Simulation summary

| Crystal | Space group | System | Functional | Remark | Result | measured |
|---|---|---|---|---|---|---|
| ordered ScAuSn0.75Ge0.25 | P-43m | - | r²SCAN | - | largest normal-mode wavenumber at the simulation cell's Brillouin-zone center 242.0 cm⁻¹; energy of mixing ΔE_mix (reference states: ScAuSn and ScAuGe, both in space group F-43m) 10.41 meV/atom | - |
| Ta2Pt | I4/mcm | - | r²SCAN | - | phonon-limited in-plane resistivity ρab at room temperature 41.14 micro-ohm cm; c-axis resistivity due to electron-phonon scattering at room temperature 33.10 micro-ohm cm; dimensionless electron–phonon coupling λel-ph 0.422; 300 K electron mean free path 4.271 nm | - |
| MgPb3Sn2Se6 | P3m1 | - | r²SCAN | - | theoretical E_gap 0.21 eV | - |
| Al2BiSbTe4 | P2/m | - | PET-OMAD-S (machine-learned potential) | without LO-TO splitting | highest Γ-point phonon frequency 261 cm⁻¹ | - |
| Sc4NiCu3 | P4/mmm | - | HSE06 | - | theoretical E_gap 0.00 eV | - |
| alpha-lead(II) oxide | - | - | rVV10 | - | mean atomic volume 20.8 A^3/atom | volume 19.64 Å³/atom (diffraction) |
| tetragonal Fe2B | I4/mcm | - | MACE-MPA-0 (machine-learned potential) | - | lowest ω_opt(Γ) (< 0 if imaginary) 67.28 cm⁻¹ | - |
| BaSbAs | Amm2 | at 4.5 gigapascals | PBEsol | - | mean atomic volume 28.3 A^3/atom | - |